With r2SCAN+U, we obtain for double perovskite Ba2MgMoO6 (remark: without LO-TO splitting) a highest zone-center phonon of 781 cm⁻¹. When it is measured, the highest zone-centre phonon is 779 cm⁻¹ (powder, Raman).

Calculations on CuBe3AlO5 (copper beryllium aluminum oxide) (P3m1) with r2SCAN+U yield a shear modulus of 116 GPa and a Young's modulus of 293 GPa.

With DFT (r2SCAN), we obtain for the (011) surface of PON (Cc) (remark: may be polar) a surface energy of 1.66 J/m².

Calculations on Ge5Mn4O20Ti3 (P-1) with r2SCAN+U, with HSE06's ε∞ yield a static dielectric constant of 20.6.

With HSE06, with a core hole and no reference, we obtain for Fe2Sb2O(CO2)2F14 (P1) (element: O) a mean O 1s binding energy with a core hole in HSE06 of 528.70 eV.

Calculations on the Ta-Re-Mn compound Ta2ReMn (Fm-3m) with DFT (r2SCAN) yield a density of 16.38 g/cm³, an energy above competing phases of 29 meV/atom, a cohesive energy of 6.96 eV/atom and a states at Fermi level of 0.22 per eV per atom.

Calculations on osmium sesquisilicide (Pbcn) with hybrid DFT (HSE06) yield a computed least direct gap of 1.43 eV. When it is measured, the band gap is 2.3 eV (Ru2Si3 type, orthorhombic, 300 K, direct).

Calculations on Tl2MgNiAl10F36 (P-1) with DFT (r2SCAN) yield a formation energy of -3.63 eV per atom.

Calculations on Ti2VC3 (Immm) with DFT (r2SCAN) yield a spread of the superconducting gap over the Fermi surface in r2SCAN, with any correction for spin-orbit coupling of 58 %, a London penetration depth without defects of 52 nm, a coherence length without defects in r2SCAN, with any correction for spin-orbit coupling of 108 nm, a product of λ and the phonons' mean square energy in r2SCAN, with any correction for spin-orbit coupling of 1238 meV² and a logarithmic mean energy of the phonons that couple in r2SCAN, with any correction for spin-orbit coupling of 36.9 meV.

Calculations on CuBe3GaO5 (copper beryllium gallium oxide) (R3m) with hybrid DFT (HSE06) yield a computed band gap of 3.75 eV.

With DFT (r2SCAN), we obtain for HgZn2Sb3 (P21/c) a density of 7.02 g/cm³ and a cohesive energy of 1.86 eV/atom.

With r2SCAN+rVV10, we obtain for Ba2Se3 (I41md) a shear modulus of 17 GPa and a Young's modulus of 45 GPa.

With DFT (r2SCAN), we obtain for Na6CuIn7Se14 (R3) a magnetic moment of 0.00 μB per atom.

Calculations on Sc3TaN4 (P63/mmc) with DFT (r2SCAN) yield a formation energy of -2.03 eV per atom.

Calculations on Sc2Ir5Ge (scandium iridium germanide) (Pbam) with DFT (r2SCAN) yield a formation energy of -0.77 eV per atom.

With hybrid DFT (HSE06), we obtain for Bi2GeO5 (Cmc21) a magnetic moment of 0.00 μB per atom.

Calculations on As2Be3SiTe2 (P-4m2) (temperature: 300) with DFT (r2SCAN) yield a share of the heat-carrying phonons' scattering that is by four-phonon collisions at 300 K by the Boltzmann equation in r2SCAN of 11.5 % and a free path beyond which half of the heat is carried at 300 K by the Boltzmann equation in r2SCAN of 185.7 nm.

With r2SCAN+D4, we obtain for OTe2Ti2 (I4/mmm) a formation energy of -1.68 eV per atom.

With DFT (r2SCAN), we obtain for AlB4P4N (R3m) a density of 2.98 g/cm³, an energy above competing phases of 80 meV/atom and a cohesive energy of 5.30 eV/atom.

Calculations on Bi2O2Po (I4/mmm) with DFT (r2SCAN) yield a volume of 21.1 Å³ per atom.

Calculations on Mg5HfTa2N8 (magnesium hafnium tantalum nitride) (P-1) with HSEsol yield a magnetic moment of 0.00 μB per atom.

Calculations on AcAuO2 (actinium gold oxide) (R-3m) with r2SCANh yield a computed least direct gap of 3.43 eV, a computed band gap with spin-orbit coupling of 3.11 eV, a density of 8.98 g/cm³ and an energy above competing phases of 47 meV/atom.

With DFT (r2SCAN), we obtain for In8Hf2O15 (indium hafnium oxide) (C2/c) a formation energy of -2.13 eV per atom.

With anisotropic Eliashberg theory in PBEsol, with spin-orbit coupling, we obtain for Nb6InSb (Pm-3) a superconducting temperature by anisotropic Eliashberg theory, with spin-orbit coupling of 16.4 K.

Calculations on 2H-MoS2 (P63/mmc) (carriers: holes) with a thermal average over PBEsol's bands (fitted to HSE06's) yield a holes' conductivity mass on HSE06's bands of 0.723 mₑ.

With anisotropic Eliashberg theory in r2SCAN, we obtain for V6CoAl (Pm-3) (spin-orbit: if heavy) a superconducting temperature by anisotropic Eliashberg theory in r2SCAN, with any correction for spin-orbit coupling of 14.0 K.

With DFT (r2SCAN), we obtain for a (211)-oriented surface of Ga2GeS (I-42d) a surface energy of 0.70 J/m².

With r2SCAN, Reuss's bound at 300 K, we obtain for Ba6Mg23Si (Fm-3m) a Reuss bulk modulus at 300 K by r2SCAN of 25.4 GPa.

Calculations on a (100)-oriented surface of CdZn2As2 (cadmium zinc arsenide) (P42/nmc) with r2SCAN+rVV10 yield a surface energy of 0.62 J/m².

With DFT (r2SCAN), we obtain for Sc2TiN3 (scandium titanium nitride) (Immm) a shear modulus of 186 GPa and a Young's modulus of 443 GPa.

With linear response in LDA, we obtain for the Ca-Y-Ir compound CaYIr4 (F-43m) a largest Stoner factor of 0.57.

Calculations on CdInPS (P3m1) (temperature: 300, mass of: Cd, mass: 200.6) with Boltzmann equation in PET-MAD, on a structure that the potential relaxed and DFT didn't, with Cd's mass set to 200.6 yield a mean lattice thermal conductivity at 300 K by the Boltzmann equation in a learned potential, with one element's mass changed of 13.31 W/(m K), a lattice thermal conductivity in its best direction at 300 K by the Boltzmann equation in a learned potential, with one element's mass changed of 14.36 W/(m K), a lattice thermal conductivity in its worst direction at 300 K by the Boltzmann equation in a learned potential, with one element's mass changed of 11.23 W/(m K), a ratio of the best direction's lattice thermal conductivity to the worst's at 300 K by the Boltzmann equation in a learned potential, with one element's mass changed of 1.28, a mean lattice thermal conductivity with one isotope of each element at 300 K by the Boltzmann equation in a learned potential, with one element's mass changed of 13.76 W/(m K) and a mean width of the phonons, as a share of their frequency, at 300 K by the Boltzmann equation in a learned potential, with one element's mass changed of 0.71 %.